At the r2SCAN level, trigonal Ca2PbBr6 (P-31m) shows a calculated minimum direct band gap of 4.211 eV. At the HISS level, a 2D slab of monoclinic ZrICl (C2/m) (1L) shows a calculated minimum direct band gap of 1.424 eV. At the vdW-DF3-opt2 level, the monoclinic RbCuTe3(001) surface (C2/c) (d_slab = 7.7 Å) shows a calculated minimum direct band gap of 0.280 eV. At the LDA level, a (001)-oriented film of Tl2ZrBr6 (around 12 Å in thickness, indices relative to the ordered structure's axes, outermost Br exchanged for Cl) shows a calculated minimum direct band gap of 2.452 eV. According to N12-SX, the tetragonal ordered Sr0.8Ca0.2O(001) surface (I4/m) (d_slab = 10.1 Å) has a calculated minimum direct band gap of 3.293 eV. At the HSE06 level, the tetragonal Rb2CdCl2Br2(100) surface (I4/mmm) (d_slab = 10.4 Å) shows a calculated minimum direct band gap of 4.293 eV. At the HSE06@PBE level, the tetragonal MgZn2S3(100) surface (I-4m2) (d_slab = 5.8 Å) shows a calculated minimum direct band gap of 3.681 eV. At the HSE06+D3(BJ) level, monoclinic ordered W0.4Mo0.6S2 (Cm) shows a calculated minimum direct band gap of 2.057 eV. In the lab, W0.4Mo0.6S2 (alloy, P63/mmc) shows an optical gap of 1.83 eV (film, 5.2 nm, A exciton peak in optical transmission).